Computed values

tetragonal CuBS2 (P-4m2, tetragonal) by r²SCAN => volume 14.1 Å³ per atom
double perovskite Ba2NiOsO6 by r²SCAN => largest atomic moment 1.71 μB, magnetisation 0.36 T, size of the spin polarisation at Fermi level 100 %, lead of parallel spins over the best other order 22 meV per magnetic atom [experimental value: ordered moment 2.13 μB (for Ni, 5 K, neutron powder diffraction in 45 kOe); Ba2NiOsO6 (P-3m1): saturation moment per atom 0.071 μB (powder, 5 K, SQUID isothermal magnetization)]
3R-Fe2Ga2S5 by r2SCAN+rVV10 => net magnetic moment 0.00 μB per atom
trigonal FeIn2O4(OH) (P3m1, trigonal) by r²SCAN => largest atomic moment 3.68 μB, magnetisation 0.00 T, lead of parallel spins over the best other order -267 meV per magnetic atom
rhombohedral LuAlCl6 (R3, rhombohedral) by r2SCAN+rVV10 => net magnetic moment 0.00 μB per atom
D019 Fe3Sn (P6_3/mmc, hexagonal) by r²SCAN => volume 14.2 Å³ per atom [experimental value: volume 13.98 Å³/atom (diffraction)]
orthorhombic Cs2Ag2SnTe4 (Ibam, orthorhombic) by r2SCAN+rVV10 => net magnetic moment 0.00 μB per atom
YAc3Te6 (R-3c) by HSE => theoretical band gap 1.64 eV
orthorhombic BaPa2O6 (Immm, orthorhombic) by r²SCAN => theoretical band gap 2.94 eV
monoclinic LiTcO4 (C2/c, monoclinic) by r²SCAN => density 3.16 g/cm³, cohesive energy 4.94 eV/atom
trigonal BaLaFe7Co (P-3m1, trigonal) by r²SCAN => density 6.34 g/cm³, energy above competing phases 76 meV/atom, cohesive energy 4.31 eV/atom, states at Fermi level 0.81 per eV per atom
rhombohedral GaF3 by r2SCAN+rVV10 => formation energy -2.94 eV per atom [experimental value: formation enthalpy -278 kcal/mol (single crystal, 298 K)]
ScHBr2 (P63/mmc) by derived from G0W0 with the Bethe-Salpeter equation (from r2SCAN) => theoretical mismatch between the optical gap and 4.4 eV 0.54 eV
triclinic MnFe2NbO6 (P1, triclinic) by r²SCAN => largest atomic moment 3.93 μB, magnetisation 0.43 T, lead of parallel spins over the best other order -144.9 meV per magnetic atom
orthorhombic MgCuP (Pnma, orthorhombic) by r²SCAN => density 4.48 g/cm³, energy above competing phases -15 meV/atom, cohesive energy 3.51 eV/atom
rhombohedral Y2Co8Ni9 (R-3m, rhombohedral) by r²SCAN => formation energy -0.12 eV per atom
orthorhombic CoAlSi (Pnma, orthorhombic) by GGA-PBEsol => density 4.86 g/cm³, states at Fermi level 0.19 per eV per atom
cubic Li2CrO4 (Fd-3m, cubic) by DD-r2SCANH => theoretical band gap 4.88 eV
tetragonal ZnB2S4 (I-4, tetragonal) by r2SCANh => net magnetic moment 0.00 μB per atom
Mg3BiSb (P3m1) by HSE => theoretical least direct gap 1.04 eV
tetragonal ThPa4P5 (I4/m, tetragonal) by r²SCAN => volume 22.7 Å³ per atom
LiYb2F5 (I41/a) by HSE => theoretical band gap 2.69 eV
chalcopyrite CdSiAs2 by r2SCANh => theoretical least direct gap 1.61 eV, density 5.07 g/cm³, energy above competing phases -52 meV/atom [experimental value: band gap 1.6 eV (chalcopyrite, 298 K), density 5.12 g/cm³ (chalcopyrite, X-ray density, X-ray diffraction)]
orthorhombic Ta3ReB4 (Immm, orthorhombic) by GGA-PBE => net magnetic moment 0.00 μB per atom
orthorhombic La3Sn7 (Cmmm, orthorhombic) by GGA-PBE => net magnetic moment 0.00 μB per atom
tetragonal Ni2CuZn (I4/mmm, tetragonal) by r2SCAN+rVV10 => density 9.23 g/cm³, energy above competing phases 24 meV/atom, cohesive energy 4.01 eV/atom, states at Fermi level 0.51 per eV per atom
trigonal K3V5O14 (P31m, trigonal) by r2SCAN+rVV10 => volume 14.3 Å³ per atom [experimental value: volume 14.72 Å³/atom (100 K, diffraction)]
hexagonal Ni2PbSb (P-6m2, hexagonal) by r²SCAN => volume 17.9 Å³ per atom
RbHgF3 (P63/mmc) by r2SCAN+rVV10 => formation energy -2.09 eV per atom
orthorhombic Ba3SrNd2Zn12 (Imm2, orthorhombic) by r²SCAN (remark: 4f moments left out) => net magnetic moment 0.00 μB per atom
trigonal Ag2SnTe2 (P-3m1, trigonal) by r²SCAN => electronic permittivity by r2SCAN 21.84
hexagonal Ca3MnN3 (P6_3/m, hexagonal) by r²SCAN => theoretical least direct gap 0.27 eV